Calculated properties

* rhombohedral GaAlIn₂SbAs₃ (space group R3m, no. 160): MACE-MPA-0 (machine-learned potential) elastic constant C44 19.60 GPa
* fluorite-type purple gold: r2SCAN+D3(BJ) elastic constant C44 58.62 GPa, Poisson's ratio (Hill average) 0.334, longitudinal speed of sound in a polycrystal 4.878 km/s, transverse speed of sound in a polycrystal 2.434 km/s, elastic Debye temperature 311.4 K [experimental value: Debye temperature = 192 K (from 197Au recoil-free fraction, Mössbauer recoil-free fraction)]
* tetragonal Nb₂LaKO₆ (space group P4/mmm, no. 123): MACE-MPA-0 (machine-learned potential) elastic constant C44 46.54 GPa, Poisson's ratio (Hill average) 0.335, longitudinal speed of sound in a polycrystal 6.818 km/s, transverse speed of sound in a polycrystal 3.397 km/s, elastic Debye temperature 476.7 K
* trigonal Zn₃BeS₄ (space group P3m1, no. 156): SevenNet-0 (machine-learned potential) elastic constant C44 28.76 GPa, Poisson's ratio (Hill average) 0.307, longitudinal speed of sound in a polycrystal 5.604 km/s, transverse speed of sound in a polycrystal 2.955 km/s, elastic Debye temperature 369.6 K
* rock salt vanadium monocarbide (space group Fm-3m, no. 225): DFT (PBEsol) elastic constant C44 204.7 GPa, Poisson's ratio (Hill average) 0.212, longitudinal speed of sound in a polycrystal 10.35 km/s, transverse speed of sound in a polycrystal 6.254 km/s, elastic Debye temperature 1000 K [experimental value: Poisson's ratio = 0.22 (298 K)]
* rhombohedral MoHfNa₂O₆ (space group R3, no. 146): PET-OMAD-S (machine-learned potential) elastic constant C44 51.71 GPa, Poisson's ratio (Hill average) 0.283, longitudinal speed of sound in a polycrystal 5.972 km/s, transverse speed of sound in a polycrystal 3.283 km/s, elastic Debye temperature 476.5 K
* tetragonal Sn₂Ni₉Sb (space group I4/mmm, no. 139): SevenNet-l3i5 (machine-learned potential) elastic constant C44 70.49 GPa, Poisson's ratio (Hill average) 0.371, longitudinal speed of sound in a polycrystal 5.005 km/s, transverse speed of sound in a polycrystal 2.267 km/s, elastic Debye temperature 323.9 K
* rhombohedral LiSbS₂ (space group R-3m, no. 166): PET-OMAD-S (machine-learned potential) elastic constant C44 18.91 GPa, Poisson's ratio (Hill average) 0.274, longitudinal speed of sound in a polycrystal 4.241 km/s, transverse speed of sound in a polycrystal 2.366 km/s, elastic Debye temperature 289.9 K
* Nb2Mo2CP3 (space group P3m1): PET-MAD-S 1.6 (machine-learned potential) elastic constant C44 168.7 GPa
* YScN2 (space group P4/mmm): optB86b-vdW elastic constant C44 139.2 GPa, Poisson's ratio (Hill average) 0.196, longitudinal speed of sound in a polycrystal 8.450 km/s, transverse speed of sound in a polycrystal 5.197 km/s, elastic Debye temperature 725.6 K
* tetragonal HgNaP (space group P4/nmm, no. 129): DFT (PBE) elastic constant C44 11.07 GPa, Poisson's ratio (Hill average) 0.340, longitudinal speed of sound in a polycrystal 3.104 km/s, transverse speed of sound in a polycrystal 1.529 km/s, elastic Debye temperature 181.0 K
* rhombohedral CrLu₂CaO₆ (space group R-3, no. 148): MACE-MPA-0 (machine-learned potential) elastic constant C44 36.71 GPa, Poisson's ratio (Hill average) 0.299, longitudinal speed of sound in a polycrystal 5.163 km/s, transverse speed of sound in a polycrystal 2.765 km/s, elastic Debye temperature 393.1 K
* Cu (space group Fm-3m): DFT (PBE) elastic constant C44 78.55 GPa [experimental value: C44 = 75.3 GPa (fcc)]
* YSi2NbO8 (space group I-4m2): MACE-MPA-0 (machine-learned potential) elastic constant C44 68.79 GPa, Poisson's ratio (Hill average) 0.322, longitudinal speed of sound in a polycrystal 8.014 km/s, transverse speed of sound in a polycrystal 4.110 km/s, elastic Debye temperature 606.6 K
* tetragonal NbZr₄N₅ (space group I4/mmm, no. 139): MACE-MPA-0 (machine-learned potential) elastic constant C44 80.94 GPa, Poisson's ratio (Hill average) 0.312, longitudinal speed of sound in a polycrystal 7.527 km/s, transverse speed of sound in a polycrystal 3.932 km/s, elastic Debye temperature 572.0 K
* hexagonal cadmium telluride: PET-OMat-S (machine-learned potential) elastic constant C44 10.92 GPa, Poisson's ratio (Hill average) 0.325, longitudinal speed of sound in a polycrystal 3.001 km/s, transverse speed of sound in a polycrystal 1.528 km/s, elastic Debye temperature 153.9 K [experimental value: CdTe (zincblende, F-43m): Poisson's ratio = 0.41, longitudinal speed of sound = 3.35 km/s, transverse speed of sound = 1.7 km/s (300 K), Debye temperature = 160 K (calorimetric, low-temperature limit)]
* tetragonal In₃PAs₂ (space group I-4m2, no. 119): SevenNet-l3i5 (machine-learned potential) elastic constant C44 29.57 GPa, Poisson's ratio (Hill average) 0.287, Vickers hardness (empirical estimate) 3.758 GPa, longitudinal speed of sound in a polycrystal 4.048 km/s, transverse speed of sound in a polycrystal 2.213 km/s, elastic Debye temperature 240.2 K
* trigonal HfZr₂S₆ (space group P-3m1, no. 164): SevenNet-0 (machine-learned potential) (remark: doubtful: the cell is unstable against strain in DFT) elastic constant C44 44.19 GPa, Poisson's ratio (Hill average) 0.398, longitudinal speed of sound in a polycrystal 5.734 km/s, transverse speed of sound in a polycrystal 2.360 km/s, elastic Debye temperature 291.1 K
* Cd3S2Se (space group P3m1): PET-OMat-S (machine-learned potential) elastic constant C44 14.42 GPa, Poisson's ratio (Hill average) 0.348, longitudinal speed of sound in a polycrystal 3.854 km/s, transverse speed of sound in a polycrystal 1.860 km/s, elastic Debye temperature 206.5 K
* cubic nickel disilicide (space group Fm-3m, no. 225): DFT (LDA) elastic constant C44 78.73 GPa
* Ta (space group Im-3m): LAK elastic constant C44 84.70 GPa, Poisson's ratio (Hill average) 0.353, longitudinal speed of sound in a polycrystal 4.191 km/s, transverse speed of sound in a polycrystal 1.995 km/s, elastic Debye temperature 250.4 K [experimental value: C44 = 82.5 GPa (at 25 °C, by ultrasonic pulse superposition, on a single crystal), Poisson's ratio = 0.342 (bcc, 298 K), longitudinal speed of sound = 4.16 km/s (polycrystal), transverse speed of sound = 2090 m/s (isotropic, derived from tabulated elastic moduli), Debye temperature = 247 K]
* Sc2Al2As3N (space group I4/mmm): MACE-MPA-0 (machine-learned potential) elastic constant C44 41.19 GPa
* rock salt zirconium mononitride: DFT (PBEsol) elastic constant C44 121.0 GPa, Poisson's ratio (Hill average) 0.253, longitudinal speed of sound in a polycrystal 8.078 km/s, transverse speed of sound in a polycrystal 4.644 km/s, elastic Debye temperature 674.4 K [experimental value: C44 = 138 GPa (rock salt), Poisson's ratio = 0.26, Debye temperature = 515 K (B1, calorimetric, computed per mole of metal atoms, not per mole of all atoms, low-temperature specific heat)]
* tetragonal HfHgCu₂S₄ (space group I-42m, no. 121): SevenNet-l3i5 (machine-learned potential) elastic constant C44 20.88 GPa, Poisson's ratio (Hill average) 0.390, longitudinal speed of sound in a polycrystal 3.637 km/s, transverse speed of sound in a polycrystal 1.547 km/s, elastic Debye temperature 186.5 K